- Li2EuGeS4 [No. 121]: HISS largest spin moment on one atom 6.946 μB
- ordered W0.5Mo0.5, thin (111)-oriented layer, approximately 7 Å thick, with Nb on the outermost W sites: optB86b-vdW work function 3.78 eV
- BaMg6Ga4 [No. 187], Va_Ga^× center (9-fold site), 33-site supercell: MS1 density of states within about 0.4 eV of the Fermi level 0.363 states/eV per atom
- ZrF4 [I41/amd]: AM05 calculated widest gap near the Fermi level 5.735 eV, calculated gap between filled and empty levels 5.735 eV
- 1T-hafnium(IV) sulfide [No. 164], Se_S center, 1/18 substitution: HSE06+D3(BJ) calculated widest gap near the Fermi level 1.484 eV, calculated gap between filled and empty levels 1.484 eV [observed: HfS2 (P-3m1): band gap 2.06 eV (an indirect gap, at 20 K, by optical transmittance and thermoreflectance, on a single crystal)]
- PtSSe [No. 166], 2D form, layer count 1: optB88-vdW cleavage energy 0.46 J/m²
- Ti6In2N [No. 123], Pb_In center, 1/8 substitution: HSE06 density of states within about 0.4 eV of the Fermi level 0.790 states/eV per atom
- MgY2Te4 [C2/m], (010) surface, 10.6 Å film: rSCAN (remark: doubtful: it includes the strain energy of another functional's geometry) surface energy 0.52 J/m²